First-principles data

GW (G0W0 from PBE) run on hexagonal BN, biaxial ε_∥ = +1.5%, (0001) plane finished: calculated smallest valence-to-conduction band gap at the same k-point = 4.804 eV [expt.: BN (hexagonal (layered), P63/mmc): smallest direct gap 6.42 eV (film, 300 K, photocurrent excitation spectroscopy)]
PBE0 run on Ga2AlAs3 (P3m1) finished: calculated smallest valence-to-conduction band gap at the same k-point = 2.125 eV
HSE06@PBE run on LuInGa2O6 (P-3m1), biaxial ε_∥ = -2%, (0001) plane finished: calculated smallest valence-to-conduction band gap at the same k-point = 4.162 eV
HSE06@PBE run on La2WO6 (I-42m), +2% biaxial strain parallel to (001), zero out-of-plane strain finished: calculated smallest valence-to-conduction band gap at the same k-point = 6.116 eV
DFT-PBEsol run on MoSeTe, sheet finished: calculated smallest valence-to-conduction band gap at the same k-point = 1.410 eV
GW (G0W0 from LDA) run on cubic BaZrO3 (Pm-3m) finished: calculated smallest valence-to-conduction band gap at the same k-point = 5.105 eV [expt.: smallest direct gap 5.3 eV (cubic perovskite, Gamma-Gamma)]
HSE06@PBE run on CuAu-ordered Ga0.5Al0.5N finished: calculated smallest valence-to-conduction band gap at the same k-point = 3.945 eV
PBE0 run on Mg2TiO4 (P-3m1) finished: calculated smallest valence-to-conduction band gap at the same k-point = 6.819 eV
GW (G0W0 from PBE) run on Li2CaGeO4 (I-42m), biaxial ε_∥ = -1.5%, (001) plane finished: calculated smallest valence-to-conduction band gap at the same k-point = 6.796 eV
GW (G0W0 from PBE) run on ordered Hf0.5Zr0.5O2 (P-4m2), biaxial ε_∥ = -2%, (001) plane finished: calculated smallest valence-to-conduction band gap at the same k-point = 6.145 eV
r2SCAN+rVV10 run on ordered Ba0.5Sr0.5TiO3 (Fm-3m) finished: calculated smallest valence-to-conduction band gap at the same k-point = 2.182 eV [expt.: Ba0.5Sr0.5TiO3 (alloy, Pm-3m): smallest direct gap 3.96 eV (film, optical transmittance)]
DFT (LDA) run on YSc2InN4 (I-4m2) finished: calculated smallest valence-to-conduction band gap at the same k-point = 0.651 eV